Computed values

At the SevenNet-0 (machine-learned potential) level, KCsAsF6 in P3m1 shows an elastic constant C44 of 5.83 GPa, a Poisson's ratio (Hill average) of 0.285, a longitudinal speed of sound in a polycrystal of 2.608 km/s, a transverse speed of sound in a polycrystal of 1.430 km/s and an elastic Debye temperature of 177.2 K.
According to vdW-DF-C09, CdHgSb4S8 in C2/m has a volume of 23.5 Å³/atom.
According to rVV10, BiSbS2Te in P2/m has a density of 6.007 g/cm³, a mean distance to the nearest neighbour of 2.838 Å, a lattice constant a of 7.236 Å, a lattice constant b of 4.177 Å, a lattice constant c of 9.855 Å and a β of the conventional cell of 104.1 °.
At the r²SCAN level, Bi4LuYLi6 in C2/m shows a formation energy of -0.78 eV/atom.
According to HSE, Zr4Si2CN in P-3m1 (-1.5% biaxial strain in the (0001) plane) has a density of states within about 0.2 eV of the Fermi level of 0.274 states/eV per atom, an energy relative to the unstrained cell of 6.107 meV/atom and a mean in-plane stress, positive in tension of -4.282 GPa.
At the r2SCAN+D3(BJ)-ATM level, Ge2N2O in Cmc21 (+3% uniaxial strain along [010]) (remark: without LO-TO splitting) shows a highest zone-center phonon frequency of 915 cm-1.
According to GGA-PBEsol, AuScS2 in R-3m has an elastic constant C13 of 65.18 GPa, an elastic constant C33 of 267.4 GPa, an elastic constant C44 of 6.09 GPa and a Poisson's ratio (Hill average) of 0.386.
At the HSE level, TaLi3Se4 in P-43m (on the lattice of Li3TaS4) shows a theoretical band gap of 3.46 eV.
At the GGA-PBEsol level, In2S2Te in I41md (remark: without LO-TO splitting) shows a highest zone-center phonon frequency of 335 cm-1.
At the optB88-vdW level, GaBiSb2S6 in R3m (on the lattice of BiInSb2S6) shows a theoretical smallest direct gap of 0.590 eV.
According to r2SCAN+SOC, V2Ti2CN in Imm2 has a volume of 12.0 Å³/atom.
According to GGA-PBEsol, PtCa2H4 in I4/mmm has a volume of 11.7 Å³/atom.
At the BLYP level, Ga2Al3N3P2 in R3m shows a density of states within about 0.2 eV of the Fermi level of 0.064 states/eV per atom.
At the GGA-PBEsol level, Al5AsSb4 in Imm2 (at 2 GPa) (remark: without LO-TO splitting) shows a highest zone-center phonon frequency of 352 cm-1.
At the HSE level, Zn2LiNaAg2Se4 in C222 (on the lattice of K2NaLiZn2Se4) shows a theoretical smallest direct gap of 1.251 eV.
At the vdW-DF-C09 level, Ca3SeC3 in Cmmm (+1% uniaxial strain along [010]) shows a volume of 20.7 Å³/atom.
According to r²SCAN, Li4RaSb2 in R-3m (remark: without LO-TO splitting) has a highest zone-center phonon frequency of 358 cm-1.
At the G0W0+BSE level, CsScCdCl6 in P312 shows a binding energy of the lowest direct exciton of 1.800 eV, an energy of the lowest bright exciton of 5.460 eV and a refractive index at 589 nm with excitons of 1.662.
At the DFT-LDA level, Ga4PAsSb2 in Pmm2 (remark: without LO-TO splitting) shows a highest zone-center phonon frequency of 334 cm-1.
At the HISS+SOC level, rock-salt hafnium(III) nitride (+2.4% uniaxial strain along [111], other dimensions held) shows a theoretical band gap of 0.00 eV. Measurements on unstrained HfN (Fm-3m) find a band gap of 0 eV (a metal, no gap).
According to WC, CrFe2Pd2 in Fmmm (remark: doubtful) has a density of states within about 0.4 eV of the Fermi level of 1.059 states/eV per atom, a spin polarisation near the Fermi level of -14.60 % and a largest spin moment on one atom of 2.307 μB.
At the optB86b-vdW+SOC level, Zn3AuNi2 in P4/mmm shows a density of states within about 0.2 eV of the Fermi level of 0.414 states/eV per atom.
At the GGA-PBEsol level, β-cristobalite-type germanium(IV) oxide in I-42d (+3% biaxial strain in the (001) plane) shows a volume of 16.6 Å³/atom. Experimentally, unstrained GeO2 (P42/mnm) has a volume of 9.23 Å³/atom (diffraction).
At the GGA-PBEsol level, NaGeP in R3m shows a long-wavelength refractive index (mean over directions) of 3.258.
According to r²SCAN, HgCd4S4Te in Imm2 (-2% biaxial strain in the (001) plane) (remark: without LO-TO splitting) has a highest zone-center phonon frequency of 283 cm-1.
According to GGA-PBEsol, Ti2Ge in I4/mmm has a resistivity from phonons at 300 K (in the basal plane) of 33.23 μΩ cm, a resistivity from phonons at 300 K (along c) of 45.05 μΩ cm, an electron-phonon coupling constant λ of 0.479 and an electrons' mean free path at 300 K of 3.398 nm.
At the r²SCAN level, AgMoFr2Cl6 in Fm-3m shows a net magnetic moment of 0.30 μB/atom.
At the HSE level, Sn2Pb2Se2TeS in Cm (+0.8% uniaxial strain along [010]) shows a theoretical band gap of 0.56 eV.
According to MACE-MPA-0 (machine-learned potential), Nb2FeBa3O9 in P-3m1 (remark: without LO-TO splitting) has a highest zone-center phonon frequency of 731 cm-1.
According to MS-PBEl, BiYLa4O6 in C2/m (remark: doubtful: it includes the strain energy of another functional's geometry) has a formation energy of -2.61 eV/atom.
At the SCAN+rVV10 level, AlGaTlP3 in P3m1 shows a mean electron effective mass of 0.10 m_e.
At the GGA-PBEsol level, AuPd2Sr in R-3m shows a density of states within about 0.2 eV of the Fermi level of 0.415 states/eV per atom, a mean Fermi velocity of 7.106 10⁵ m/s, a shear modulus (Hill average) of 26.93 GPa, a Young's modulus (Hill average) of 70.34 GPa, an elastic constant C11 of 176.4 GPa and an elastic constant C12 of 64.27 GPa.